{"formula": "triclinic Ta10Nb3", "sg": "P-1, no. 2", "xc": "DFT-LDA", "near-Fermi-level density of states (DOS, window half-width ≈ 0.4 eV) [states/eV per atom]": 1.361}
{"formula": "HfPdPb", "sg": "Pnma", "case": "on the lattice of HfCuPb", "xc": "GGA-PBEsol", "near-Fermi-level density of states (DOS, window half-width ≈ 0.4 eV) [states/eV per atom]": 0.577}
{"formula": "WMoS2Te2", "sg": "P-3m1", "xc": "rev-vdW-DF2", "ΔE_f [eV/atom]": -0.51}
{"formula": "VNO2F6", "sg": "Cmmm", "xc": "DFT-LDA", "remark": "doubtful: it includes the strain energy of another functional's geometry", "ΔE_f [eV/atom]": -2.13}
{"formula": "EuLiP", "sg": "P63/mmc", "xc": "PET-OMat-S (machine-learned potential)", "elastic stiffness c44 [GPa]": 42.90, "Poisson's ratio (Hill)": 0.160, "polycrystalline longitudinal elastic wave velocity v_l [km s⁻¹]": 4.427, "speed of sound (shear waves, polycrystal) [km s⁻¹]": 2.815, "Debye temperature from elastic constants [K]": 335.7}
{"formula": "tetragonal Fe4CoMn3", "sg": "P4/mmm, no. 123", "xc": "GGA-PBEsol", "remark": "doubtful", "V/N [Å^3/atom]": 10.4}
{"formula": "orthorhombic HfTi4N5", "sg": "Immm, no. 71", "case": "uniaxial ε_[010] = +1%, ε_⊥ = 0", "xc": "GGA-PBEsol", "near-Fermi-level density of states (DOS, window half-width ≈ 0.2 eV) [states/eV per atom]": 0.398, "E_strained − E_unstrained [meV atom⁻¹]": 1.868, "uniaxial normal stress (compression negative) [GPa]": 5.984}
{"formula": "Hf4MgC2As", "sg": "P-6m2", "case": "+0.8% uniaxial strain along [0001]", "xc": "SevenNet-l3i5 (machine-learned potential)", "V/N [Å^3/atom]": 17.3}
{"formula": "triclinic C9H8INO2S", "sg": "P-1, no. 2", "xc": "PET-MAD-S 1.6+D3(BJ) (machine-learned potential)", "V/N [Å^3/atom]": 12.1, "lab value": "volume 12.69 Å³/atom (298 K, diffraction)"}
{"formula": "MgTaPd2", "sg": "Cmmm", "case": "on the lattice of MgZrPd2", "xc": "r²SCAN", "mean nearest-neighbour distance [Å]": 2.794, "⟨d_NN⟩ (Ta site, 14-fold coordination) [Å]": 2.993}
{"formula": "tetragonal TiGeO4", "sg": "I-4, no. 82", "xc": "MACE-MPA-0 (machine-learned potential)", "elastic stiffness c44 [GPa]": 6.82, "Poisson's ratio (Hill)": 0.230, "polycrystalline longitudinal elastic wave velocity v_l [km s⁻¹]": 3.617, "speed of sound (shear waves, polycrystal) [km s⁻¹]": 2.141, "Debye temperature from elastic constants [K]": 257.1}
{"formula": "trigonal MgMoF6", "sg": "P-31c, no. 163", "case": "(0001) plane strained biaxially by -0.8%", "xc": "HSE", "net magnetic moment μ [μ_B/atom]": 0.25}
{"formula": "Sr3V2O8", "sg": "C2", "case": "+0.8% biaxial strain in the (001) plane", "xc": "r²SCAN", "remark": "doubtful", "CBM effective mass [m_e]": 2.26}
{"formula": "monoclinic CaBiSe2Br", "sg": "C2/m, no. 12", "case": "(001) plane strained biaxially by +0.75%", "xc": "MACE-MPA-0+D3(BJ) (machine-learned potential)", "V/N [Å^3/atom]": 29.6}
{"formula": "monoclinic InAl5P2As4", "sg": "Cm, no. 8", "xc": "mBJ", "computed minimum direct band gap [eV]": 2.176}
{"formula": "URhIn", "sg": "P-62m", "xc": "MS0", "net magnetic moment μ [μ_B/atom]": 0.64}